Simulation summary

optB88-vdW predicts that ordered ZnS$_{0.5}$Se$_{0.5}$ (R3m) (biaxially strained by +2% in the (0001) plane) has an atomic volume of 22.7 Å³ per atom.
DFT-r2SCAN gives cinnabar cadmium telluride (P3$_1$21) an atomic volume of 31.5 Å³ per atom. As measured, CdTe (F-43m) has a volume of 34.01 Å³/atom (diffraction).
DFT-PBEsol gives LaCu2Ga3 (P6/mmm) (-0.8% biaxial strain in the (10-10) plane) a density of states N(E) averaged over approximately E$_F$ ± 0.2 eV of 0.311 states/eV per atom, a strain energy E$_s$ of 1.205 meV per atom and an average in-plane normal stress (+ tensile, − compressive) of -1.388 GPa.
DFT-PBEsol predicts that GdIr2Si2 (I4/mmm) (-1% biaxial strain in the (001) plane) has a density of states N(E) averaged over approximately E$_F$ ± 0.4 eV of 0.360 states/eV per atom, a maximum phonon frequency at Γ (simulation cell) of 483.2 cm⁻¹, a largest on-site spin moment of 7.024 Bohr magnetons, a strain energy E$_s$ of 4.233 meV per atom and an average in-plane normal stress (+ tensile, − compressive) of -4.147 GPa.
HISS predicts that ordered ZnSe$_{0.25}$S$_{0.5}$Te$_{0.25}$ (I$\bar{4}$) (biaxially strained by +2% in the (100) plane) has a computed minimum direct band gap of 2.909 eV.
GW (G0W0 from PBEsol) predicts that KLiO (Cmce) (+0.75% shear strain between [100] and [010]) has a computed minimum direct band gap of 4.602 eV.
DFT-r2SCAN gives L12 Ni$_3$Sn (Pm$\bar{3}$m) an atomic volume of 12.5 Å³ per atom. Measurements on Ni3Sn (Pm-3m) find a volume of 13.03 Å³/atom (diffraction).
DFT-r2SCAN predicts that BaB$_2$GeO$_6$ (R$\bar{3}$) (uniaxial [0001] strain of -1.5%) has a strain energy E$_s$ of 0.627 meV per atom and an applied uniaxial stress (σ > 0 for tension) of -1.131 GPa.
r2SCAN+D3(BJ) predicts that 2H-TaS2 (P63/mmc) has a density of states N(E) averaged over approximately E$_F$ ± 0.2 eV of 0.760 states/eV per atom.
DFT-r2SCAN predicts that Al5P4Sb (Imm2) (remark: without LO-TO splitting) has a highest Γ-point phonon frequency of 445 cm⁻¹.
BEEF-vdW predicts that BaCd$_3$S$_4$ (P4/mmm) (pressure: 2 GPa) has an atomic volume of 24.1 Å³ per atom.
OFR2 gives NbNi2Mg (P4/mmm) an atomic volume of 14.6 Å³ per atom.